Compound  Space group  System  Functional  Remark  Result  observed
Na2ScSbS4  P2/m  -  DFT (r2SCAN)  without LO-TO splitting  highest-frequency Γ mode without LO–TO splitting 300 1/cm  -
MgZn5S3Se3  P3m1  -  r2SCAN+D3(BJ)-ATM  -  directionally averaged hole effective mass (harmonic mean) 0.405 m0  -
RhCuAl2  P63mc  -  MACE-MPA-0 (machine-learned potential)  -  G_H 57.14 GPa; isotropic Young's modulus in the Voigt–Reuss–Hill (VRH) scheme 151.0 GPa; second-order elastic constant C11 248.7 GPa; second-order elastic constant C12 97.89 GPa; second-order elastic constant C13 88.64 GPa; second-order elastic constant C33 221.2 GPa  -
barium aluminate (BaAl2O4)  I41/a  -  HISS+SOC  -  calculated minimum direct energy gap 5.160 eV  BaAl2O4 (P63): optical gap 6.5 eV (roughly, at 10 K, by ultraviolet excitation spectroscopy, on a powder)
MoNi2Si2  P4/mbm  -  DFT-PBEsol  -  compression modulus 231 GPa  -
MnSnAl  P42/mmc  -  DFT-PBEsol  -  enthalpy of formation -0.04 eV atom⁻¹  -
Mg4Pt3AuGa2  C2  -  DFT-PBEsol  without LO-TO splitting  highest-frequency Γ mode without LO–TO splitting 293 1/cm  -
Pb4SnSe2Te3  R3m  -4.5% equibiaxial strain in (0001), other strain components zero  MACE-MPA-0 (machine-learned potential)  -  elastic strain energy 40.12 meV atom⁻¹; half-trace of the in-plane stress tensor (compression negative) -4.820 GPa  -
FrCuO2  Cmcm  -  PBEsol+U  -  volume per atom 22.3 Å^3/atom  -
WMoSi2C4  P3m1  -  PET-OMat-S (machine-learned potential)  -  volume per atom 11.6 Å^3/atom  -
LiPd2Ni9  P-3m1  -  r2SCAN+rVV10  -  DOS near E_F (about ±0.4 eV) 0.875 states/eV per atom; DOS spin polarization near E_F -66.96 %; largest local magnetic moment (spin contribution) 0.781 Bohr magnetons  -
BaZnGaSi2  I-4m2  -  DFT (LDA)  -  DOS near E_F (about ±0.2 eV) 0.222 states/eV per atom  -